Calculations on Mo$_{3}$As$_{2}$P [P$\bar{6}$2c, No. 190] with rev-vdW-DF2 yield a volume of 15.6 Å³ per atom.
Calculations on AgMgInSe$_{3}$ [Cm, No. 8] with AK13 (remark: doubtful) yield a hole mass (harmonic mean over directions) of 1.089 m_e.
Calculations on ScKSe$_{2}$ [R3m, No. 160] with MACE-MPA-0 (machine-learned potential) yield a formation energy of -1.51 eV per atom.
With PET-OMat-S (machine-learned potential), we obtain for Ni$_{2}$CuGa$_{3}$ [P$\bar{3}$m1, No. 164] an elastic constant C44 of 29.38 GPa, a Poisson's ratio (Hill average) of 0.395, a longitudinal speed of sound in a polycrystal of 4.522 km/s, a transverse speed of sound in a polycrystal of 1.883 km/s and an elastic Debye temperature of 271.4 K.
With PET-MAD-S 1.6 (machine-learned potential), we obtain for InAlS$_{3}$ [Cc, No. 9] a formation energy of -1.01 eV per atom.
Calculations on SmRh$_{3}$C [Pm$\bar{3}$m, No. 221] with DFT-HSE06 yield a calculated band gap of 0.00 eV.
Calculations on In$_{4}$NAs$_{3}$ [Cm, No. 8] with r2SCAN+D4 yield a volume of 24.5 Å³ per atom.
Calculations on clausthalite (lead monoselenide) (+1.2% biaxial strain in the (110) plane) with DFT-HSE06 yield a calculated smallest direct gap of 0.833 eV, an energy relative to the unstrained cell of 2.467 meV/atom and a mean in-plane stress, positive in tension of 1.104 GPa. As measured, unstrained PbSe (rocksalt, Fm-3m) has a smallest direct gap of 0.29 eV (300 K).
Calculations on Ag$_{2}$AuTlTiSe$_{4}$ [P$\bar{4}$2m, No. 111] with MACE-MPA-0 (machine-learned potential) yield a lowest optical phonon at the zone centre (negative if imaginary) of 14.67 cm⁻¹.
With DFT-r2SCAN, we obtain for ScMgAl [Imma] a density of 2.622 g/cm³, a mean distance to the nearest neighbour of 2.924 Å, a lattice constant a of 5.528 Å, a lattice constant b of 5.610 Å, a lattice constant c of 7.861 Å and a mean distance from the Sc site to its 16 nearest neighbours of 3.300 Å.
With DFT-r2SCAN, we obtain for TiWCu [P4/nmm, No. 129] a lattice constant a of 3.145 Å, a lattice constant c of 8.841 Å, a density of 11.21 g/cm³ and a mean distance to the nearest neighbour of 2.632 Å.
With MACE-MPA-0 (machine-learned potential), we obtain for MoTiSiC3 [P3m1] (remark: doubtful: the cell is unstable against strain in DFT) a bulk modulus of 156 GPa.
Calculations on Ca$_{2}$In$_{4}$S$_{5}$O$_{3}$ [Cm, No. 8] with DFT-r2SCAN (remark: doubtful: the cell and its end members may not have kept one structure) yield an energy of mixing from CaIn2O4 and CaIn2S4 in the Fd-3m structure of 62.77 meV/atom.
With DFT-PBEsol, we obtain for TaNi$_{2}$B$_{2}$ [I4/mmm, No. 139] (on the lattice of HfNi2B2) a resistivity at 300 K of 17.3 μΩ cm.
With DFT-HSE06, we obtain for HfTaW [Imma, No. 74] a lowest optical phonon at the zone centre (negative if imaginary) of 107.5 cm⁻¹.
Calculations on Ti$_{3}$S [Cmcm, No. 63] with DFT-HSE06 yield a density of states within about 0.2 eV of the Fermi level of 0.388 states/eV per atom.
With TM, we obtain for Y2Hf2O7 [C2/m] a calculated band gap of 4.18 eV.
With r2SCAN+rVV10, we obtain for VNiC [P-62m] (on the lattice of TiNiC) a net magnetic moment of 0.21 μB per atom.
With SevenNet-0 (machine-learned potential), we obtain for SrMnIrAs$_{2}$ [F222, No. 22] a bulk modulus of 54 GPa.
Calculations on Li$_{2}$Nb$_{2}$Se$_{3}$S [P3m1, No. 156] (-1.5% uniaxial strain along [11-20]) with DFT-HSE06 (remark: without LO-TO splitting) yield a highest zone-center phonon frequency of 427 cm⁻¹.
With vdW-DF3-opt2, we obtain for SrPtP [P63/mmc] a formation energy of -1.13 eV per atom.
With GFN1-xTB (tight binding), we obtain for Si6CGe5 [C2] a volume of 20.5 Å³ per atom.
With DFT-r2SCAN, we obtain for B2 ZnMn [Pm-3m] a volume of 14.3 Å³ per atom. Experimentally, it has a volume of 14.47 Å³/atom (diffraction).
Calculations on TaMoRu4Pt2 [I4/mmm] with DFT-r2SCAN yield a formation energy of -0.34 eV per atom.